DFT results

Formula & Symmetry & Case & Functional & Remark & Result \\
\hline
Cd₃AuPd₄ & Pmmm & - & r2SCAN & - & net magnetization 0.00 μB/atom \\
NiMo₁₂Si₃(001) surface & Pmmm & - & r2SCAN & on the Mo2Si side of (001), next to Mo & r2SCAN activation energy for dissociation of adsorbed NH₃ 0.51 eV; adsorption energy ΔE_ads of NH₃ dissociated into neighboring fragments, calculated with r2SCAN -2.14 eV; transition-state (TS) energy for NH₃ splitting at the r2SCAN level -0.694 eV \\
NiBaTeO₆(11-22) surface & P312 & non-spin-polarized & r²SCAN+U & - & IP 5.47 eV \\
Sn₃Sc & Pm-3m & non-spin-polarized & r²SCAN+rVV10 & - & ρ 6.96 g/cm3; E_coh 3.92 eV per atom; density of states at the Fermi level 0.612 per eV per atom \\
In₃AuZr₄(104) surface & P4/mmm & - & r2SCAN & - & work function Φ 4.14 eV \\
In2TeSe2 & R-3m & - & r²SCAN+rVV10 & - & heat of formation -0.54 eV per atom \\
Co₂CuLi₂O₆ & C2/m & - & r2SCAN & - & ρ 4.94 g/cm3; energy relative to competing phases 42 meV atom⁻¹; E_coh 4.44 eV per atom; density of states at the Fermi level 0.16 per eV per atom \\
MgCl₂O₈ & P2₁/c & - & a hybrid's calculation of manganese's light (HSE06 ΔSCF on r²SCAN+U's structure, scaled to measurement) & - & emission energy E_em of Mn²⁺ 1.936 eV \\
IrTi₃N(130) surface & Cmcm & - & r2SCAN & - & γ_surf 2.16 J/m² \\
Sc₂SiS & I4₁/amd & - & r2SCAN & - & B_0 89 GPa \\
ordered In₀.₅Al₀.₅Te & I4/mcm & - & r²SCAN+rVV10 & - & ρ 5.44 g/cm3; E_coh 3.30 eV per atom \\
Ce2MgSi2 & P4/mbm & - & r2SCAN & - & ρ 4.99 g/cm3; energy relative to competing phases -60 meV atom⁻¹; E_coh 4.47 eV per atom; density of states at the Fermi level 0.62 per eV per atom \\